Calculated properties

Sr2ZrSnO6 (space group I4/m), +1.5% biaxial strain in the (001) plane by PBEsol → volume 13.8 Å³ per atom
Y2AgGa (space group P4/mmm), at 3 GPa by PBE → volume 22.7 Å³ per atom
B2 ScAl (space group Pm-3m) by PBE → volume 19.3 Å³ per atom
HfTi3Nb2N6 (space group P3m1), at 4 GPa by CHGNet 0.3.0 (machine-learned potential) → volume 10.2 Å³ per atom
rock-salt PbTe (space group Fm-3m) by SCAN → volume 34.1 Å³ per atom [experimental value: volume 29.18 Å³/atom (diffraction)]
PrZnSbO (space group P4/nmm) by LDA → volume 19.0 Å³ per atom
Ti4CN3 (space group C2/m), -0.8% uniaxial strain along [100] by PBEsol → volume 9.4 Å³ per atom
T2-phase NaNbO3, +1% biaxial strain in the (100) plane by PET-OMAD-S+D3(BJ) (machine-learned potential) → volume 11.8 Å³ per atom [experimental value: unstrained NaNbO3 (Pbcm): volume 11.92 Å³/atom (diffraction)]
ordered HgS0.5Se0.5 (space group P3m1), +1% uniaxial strain along [0001] by Stillinger-Weber (force field) → volume 26.7 Å³ per atom
PrNi2AsP (space group P4/nmm) by PBE → volume 16.1 Å³ per atom
SnSi4C5 (space group R3m), -0.5% biaxial strain in the (0001) plane by SevenNet-l3i5 (machine-learned potential) → volume 11.5 Å³ per atom
TaMoN2 (space group P-6), +3% uniaxial strain along [11-20] by PBEsol → volume 11.1 Å³ per atom